| compound | space group | case | theory | remark | result | expt. |
|---|---|---|---|---|---|---|
| monoclinic NiPtSb₄ | #10 | - | DFT-r2SCAN | - | formation energy -0.35 eV per atom | - |
| rhombohedral Ge₃PS₄Y₈ | #166 | Geᵢ (q = 0), pure-element reservoirs, 32-atom supercell | DFT-r2SCAN | - | formation energy 2.39 eV | - |
| hexagonal chromium heminitride | - | W_Cr, site fraction 1/18 | optB88-vdW | doubtful: it includes the strain energy of another functional's geometry | substitution energy 0.57 eV | - |
| LiO2 | Pa-3 | (001) surface, 4.8 Å film | HISS | - | theoretical band gap 0.00 eV | - |
| trigonal Ge₅Sn | #164 | v_Ge (q = 0) (site 5 of 5), supercell size: 36 atoms | DFT-r2SCAN | - | mean outward shift of the defect site's first shell of neighbours -0.303 Å; largest shift of a host atom 0.509 Å | - |
| orthorhombic AgW₇ | #65 | (010) surface plane, t_film = 8.9 Å | r2SCAN+rVV10+SOC | - | density of states within about 0.2 eV of the Fermi level 0.692 states/eV per atom | - |
| orthorhombic Ga₃N₂P | #44 | (100) surface plane, t_film = 10.2 Å | DFT-PBEsol | - | theoretical band gap 1.46 eV | - |
| hexagonal uranium(V,VI) oxide (U₃O₈) | #189 | (10-10) surface plane, t_film = 5.9 Å | DFT-HSE06 | - | theoretical band gap 0.20 eV | U3O8 (Amm2): band gap = 1.89 eV (film, UV-vis spectroscopy) |
| hexagonal C₂N₂Nb₃Ta | #187 | (11-20) surface plane, t_film = 7.5 Å | mBEEF | - | work function 4.09 eV | - |
| reidite (ZrSiO4) | I41/a | Pt substituting for Si, 1 in 8 | GW (G₀W₀@r2SCAN) | - | theoretical widest gap near the Fermi level 3.635 eV; theoretical gap between filled and empty levels 3.635 eV | undoped ZrSiO4 (body-centred tetragonal, I41/amd): band gap = 6.5 eV (approximate) |
| Sr2PdCuAs2 | P-6m2 | (11-20) surface, 8.4 Å film | r2SCAN+rVV10 | - | density of states within about 0.2 eV of the Fermi level 0.499 states/eV per atom | - |
| TiHf2NbO8 | Cmmm | - | DFT-PBEsol | without LO-TO splitting | highest zone-center phonon frequency 774 cm⁻¹ | - |
| VCoGe | Pnma | (100) surface, 8.9 Å film | r2SCAN+rVV10 | - | density of states within about 0.2 eV of the Fermi level 0.553 states/eV per atom | - |
| stannite Cu₂HgSe₄Sn | #121 | Zr_Cu, doped with 10% zirconium | DFT-r2SCAN | - | lattice constant a 5.887 Å; lattice constant c 11.79 Å; mean distance from the doped site to its 4 nearest neighbours 2.559 Å; change in volume per atom 3.476 % | - |
| tetragonal MnNa₂Se₄Sn | #81 | v_Na (q = 0) (site 1 of 2), pure-element reservoirs, 32-atom supercell | DFT-PBEsol | - | formation energy 2.03 eV | - |
| TaWV2S8 | P-6m2 | P substituting for S (site 4 of 4), 1 in 24 | DFT (LDA) | - | density of states within about 0.4 eV of the Fermi level 0.588 states/eV per atom; spin polarisation near the Fermi level -5.22 %; net spin moment of the cell 3.297 μB; largest spin moment on one atom 0.580 μB | - |